Simulation summary

| Crystal | Space group | Case | Theory | Remark | Result | experiment |
|---|---|---|---|---|---|---|
| LaSn₃ | Pm3̄m | with the lattice vectors of LaPb₃ | PBE | doubtful | mean Fermi velocity ⟨vF⟩ 5.289 10⁵ m/s | - |
| SnSb | P4/mmm | uniaxial strain ∥ [110]: -0.75% | PBE+D3(BJ) | doubtful | mean Fermi velocity ⟨vF⟩ 11.72 10⁵ m/s | - |
| Sb | Pm3̄m | at 1 gigapascals | PBEsol | - | mean Fermi velocity ⟨vF⟩ 15.99 10⁵ m/s | - |
| MnTe | P6₃/mmc | strained +0.75% in shear between [0001] and [11̄00] | LDA (VWN) | - | mean Fermi velocity ⟨vF⟩ 3.010 10⁵ m/s; largest local magnetic moment (spin contribution) 3.670 Bohr magnetons | unstrained MnTe (hexagonal NiAs type, P63/mmc): ordered moment 4.8 μB (for Mn, neutron diffraction) |
| Cu₃Ge | P6̄m2 | - | RPBE | doubtful | mean Fermi velocity ⟨vF⟩ 9.012 10⁵ m/s | - |
| CoRuAl | F4̄3m | - | PBEsol | - | mean Fermi velocity ⟨vF⟩ 2.416 10⁵ m/s; largest local magnetic moment (spin contribution) 1.525 Bohr magnetons; direction-averaged Drude plasma frequency 2.676 eV; direction-averaged resistivity scaling figure of merit (ρ0λ) 23.36 10⁻¹⁶ Ω m² | - |
| SiPb | Pm3̄m | - | PW91 | doubtful | mean Fermi velocity ⟨vF⟩ 11.89 10⁵ m/s; energy per atom referenced to the I4̄m2 structure 37.87 meV atom⁻¹ | - |
| B11 TiAu | - | - | TPSS | doubtful | mean Fermi velocity ⟨vF⟩ 4.228 10⁵ m/s | - |
| RuCoZnSi | F4̄3m | at 6 gigapascals | PBE | - | mean Fermi velocity ⟨vF⟩ 3.241 10⁵ m/s; spin polarization near the Fermi level -54.79 %; largest local magnetic moment (spin contribution) 1.113 Bohr magnetons | - |
| Ag | Fm-3m | - | r²SCAN | - | mean Fermi velocity ⟨vF⟩ 14.68 10⁵ m/s; Voigt–Reuss–Hill shear modulus 30.04 GPa; aggregate Young's modulus Y (VRH) 82.19 GPa; elastic constant C11 125.0 GPa; elastic constant C12 93.19 GPa; elastic constant C44 45.89 GPa | shear modulus 30.3 GPa (293 K, isotropic aggregate), Young's modulus 79 GPa (fcc), C11 122.2 GPa, C12 93.4 GPa (single crystal, 293 K), C44 46 GPa (cubic, single crystal, 298 K) |
| Cd2SSe | R-3m | at 2 GPa | LDA | - | mean Fermi velocity ⟨vF⟩ 3.905 10⁵ m/s | - |
| rock-salt CdTe | - | (001)-plane biaxial strain: +1%, cell clamped out of plane | PBE | - | mean Fermi velocity ⟨vF⟩ 4.789 10⁵ m/s; strain energy 1.971 meV atom⁻¹; average in-plane stress (σxx + σyy)/2 (tensile > 0) 1.038 GPa | - |
| Co₃Fe | Pm3̄m | - | PBEsol | doubtful | mean Fermi velocity ⟨vF⟩ 2.925 10⁵ m/s | - |
| SnGe | P6₃/mmc | - | r²SCAN | doubtful | mean Fermi velocity ⟨vF⟩ 10.13 10⁵ m/s | - |
| KTiPCl | R3m | - | PBEsol | - | mean Fermi velocity ⟨vF⟩ 1.020 10⁵ m/s; largest local magnetic moment (spin contribution) 0.676 Bohr magnetons | - |
| BaPdO2 | P4/mmm | - | r²SCAN | - | mean Fermi velocity ⟨vF⟩ 2.692 10⁵ m/s | - |
| TaSi | P6₃/mmc | at 4.5 gigapascals | PBE | doubtful | mean Fermi velocity ⟨vF⟩ 3.885 10⁵ m/s | - |
| Se | C2/m | at 1 gigapascals | LDA | - | mean Fermi velocity ⟨vF⟩ 5.657 10⁵ m/s | - |
| In₂NSb | P4̄m2 | - | r²SCAN+rVV10 | - | mean Fermi velocity ⟨vF⟩ 5.207 10⁵ m/s | - |
| BiSe₃ | P4/mmm | with the lattice vectors of AuSe₃ | r²SCAN+D3(BJ) | doubtful | mean Fermi velocity ⟨vF⟩ 11.84 10⁵ m/s | - |
| Ir₃In | Pm3̄m | - | AM05 | doubtful | mean Fermi velocity ⟨vF⟩ 3.293 10⁵ m/s | - |
| Sn₂AsBr | Amm2 | at 1.5 gigapascals | LDA | - | mean Fermi velocity ⟨vF⟩ 5.003 10⁵ m/s | - |
| AgIn | P3m1 | +1.6% uniaxial strain along [0001] | PBEsol | - | mean Fermi velocity ⟨vF⟩ 9.336 10⁵ m/s; strain energy 1.049 meV atom⁻¹; applied uniaxial stress (σ > 0 for tension) 0.627 GPa | - |
| PtAu | P-6m2 | +1.5% biaxial strain in the (0001) plane | PBEsol | - | mean Fermi velocity ⟨vF⟩ 6.559 10⁵ m/s; average in-plane stress (σxx + σyy)/2 (tensile > 0) 5.056 GPa | - |